Simulation summary

Within DFT (PBEsol), SnPo (space group F-43m) is found to have a volume per atom of 47 Å³ per atom.

monoclinic Bi2SSe2 (space group C2/m) was studied in HSE06+D3(BJ), where its volume per atom equals 27 Å³ per atom.

cubic PbCoFeCr (space group F-43m) was studied in DFT (PBEsol), where its formation enthalpy equals 0.5 eV atom⁻¹.

monoclinic Tl2Li2STe3 (space group C2) (-1% equibiaxial strain in (001)) was studied in HSE06 hybrid DFT, where its maximum distance from Tl to its first-shell neighbors equals 2.850 Å and its strain along the (001) plane normal equals 1.052 %.

Within BEEF-vdW, tetragonal Bi2Mn2Ba (space group I4/mmm) (under 0.5 GPa) is found to have a volume per atom of 30 Å³ per atom.

tetragonal InScY2N4 (space group P4mm) (-2% equibiaxial strain in (001)) was studied in PET-MAD-S 1.6 (machine-learned potential), where its strain energy per atom equals 11.78 meV/atom and its mean in-plane stress σ∥ (positive = tensile) equals -7.265 GPa.

Ag2CdPbS2Se2 (space group Fmm2) (+2.4% shear strain between [100] and [010]) was studied in MACE-MPA-0 (machine-learned potential), where its strain energy per atom equals 0.182 meV/atom and its shear stress component equals 0.087 GPa.

Within BEEF-vdW, monoclinic ScLuN2 (space group C2/m) is found to have a volume per atom of 13 Å³ per atom.

ScPtPd2 (space group P4/mmm) (at 10 GPa) was studied in r2SCAN meta-GGA, where its volume per atom equals 15 Å³ per atom.

trigonal Mg2YbSb2 (space group P-3m1) was studied in r2SCAN meta-GGA, where its formation enthalpy equals -0.9 eV atom⁻¹.

Within HSE06 hybrid DFT, ZnTe (space group P63mc) (at 2 GPa) (remark: without LO-TO splitting) is found to have a highest optical phonon frequency at Γ of 210 cm-1. In experiments on ZnTe (zinc blende, F-43m) at ambient pressure, the highest zone-centre phonon is 177 cm⁻¹ (single crystal, 300 K, off-resonance Raman).

Within HISS, tetragonal HgBa2 (space group I4/mmm) is found to have a volume per atom of 47 Å³ per atom. Measurements on HgBa2 (I4/mmm) find a volume of 44.66 Å³/atom (diffraction).

Within PET-OMat-S (machine-learned potential), Sr2Pt2Al (space group Immm) is found to have a formation enthalpy of -0.9 eV atom⁻¹.

rhombohedral Ga2In (space group R-3m) was studied in r2SCAN meta-GGA, where its (ρλ)_ab equals 11.51 10⁻¹⁶ Ω m² and its ρ0λ along c equals 8.764 10⁻¹⁶ Ω m².

Within DFT (PBEsol), triclinic W2HgZn3O8 (space group P1) is found to have a volume per atom of 14 Å³ per atom.

trigonal Ni3Ti2ZrSi3 (space group P3m1) (+3% equibiaxial strain in (0001)) was studied in DFT (PBEsol) (remark: doubtful), where its static dielectric constant κ equals 28.